Formula, Space group, System, Method, Cell volume per atom [Å3/atom], experimental value
CuV3O8, C2/m, -0.5% (010) biaxial strain, DFT (r2SCAN), 12.0, -
ScInGaAlS6, R3, -, hybrid DFT (HSE06), 19.7, -
Co6CuNi5, Immm, -, DFT (r2SCAN), 10.7, -
AlSr2NbO6, I4/mmm, P4/mmm atomic arrangement with 100% mixed pairs, DFT (r2SCAN), 11.8, -
C18H10Cl2O2S2, P-1, at 2 GPa, PET-MAD-S 1.6+D3(BJ) (machine-learned potential), 9.9, "C18H10Cl2O2S2 (P-1) at ambient pressure: volume = 11.20 Å³/atom (130 K, diffraction)"
Au2AsSe, R-3m, -, DFT (PBEsol), 19.3, -
Pd8Zn3, C2/m, -, DFT (PBEsol), 14.2, -
fcc Ir, Fm-3m, -, vdW-DF-cx, 14.2, volume = 14.15 Å³/atom (diffraction)
MnPd10, C2/m, -, DFT (PBEsol), 14.4, -
Mg4WTe3O16, C2, -3% (001) biaxial strain, DFT (r2SCAN), 10.5, -
CaFe2B2, I4/mmm, at 2 GPa, DFT (r2SCAN), 12.8, -
ordered Mg0.5Hg0.5S, P2_1/m, -, rev-vdW-DF2, 25.2, -